## HfO2 [P42/nmc]
HSE06@PBE results
computed Eg (direct): 6.629 eV
measured: HfO2 (monoclinic, P21/c): smallest direct gap 5.61 eV (powder, 300 K, diffuse reflectance)

## willemite-II Si3N4 [I-43d], +3% (001) biaxial strain
DFT (PBE) results
computed Eg (direct): 3.982 eV
measured: unstrained Si3N4 (Fd-3m): band gap 4.85 eV (powder, soft X-ray emission and absorption)

## BaPbTi2O6 [Pmm2], +1% strain applied along the [001] axis
DFT (PBEsol) results
computed Eg (direct): 2.208 eV

## TiSiO4 [C2], +1% (010) biaxial strain
optB88-vdW results
computed Eg (direct): 3.460 eV